Computed values

Crystal, Space group, System, Method, Remark, Result, measured
rutile HfO2, P42/mnm, -, GGA-PBEsol, -, mass per unit volume 9.286 g/cc; mean distance to the closest neighbouring atom 2.087 angstrom; lattice constant a 4.839 angstrom, HfO2 (phase not stated): density 10.108 g/cm³ (X-ray diffraction)
tetragonal Ca2TiSiO6, "P4/mmm, #123", uniaxial strain ε = -0.5% along [110], GGA-PBEsol, -, cell volume per atom 10.3 Å³/atom, unstrained Ca2TiSiO6 (Fm-3m): volume 10.17 Å³/atom (diffraction)
trigonal Ta2Nb3MoC6, "P3m1, #156", -3% biaxial strain parallel to (11-20), PW91, -, calculated E_gap 0.00 eV, -
monoclinic CSi2N4, "P2_1/m, #11", -, GGA-PBEsol, without LO-TO splitting, highest Γ-point phonon frequency 1197 1/cm, -